Formula & Symmetry & System & Theory & Result & observed \\
\hline
Ag$_{3}$Sb & Pmmn & - & PET-OMat-S (machine-learned potential) & V/N 19.8 Å³ per atom & volume = 19.03 Å³/atom (diffraction) \\
Ca$_{3}$AsP$_{2}$ & P-62m & neutral As self-interstitial, 36-atom cell & HSE06 & theoretical largest gap near E$_{F}$ 0.851 eV; theoretical highest occupied to lowest unoccupied eigenvalue gap 0.000 eV & - \\
Te$_{2}$Se & R3m & - & rVV10 & theoretical minimum direct band gap 0.528 eV & - \\
Ca$_{4}$Fe$_{4}$P$_{4}$C$_{3}$N & I4mm & - & PET-OMat-S (machine-learned potential) & enthalpy of formation -0.46 eV/atom & - \\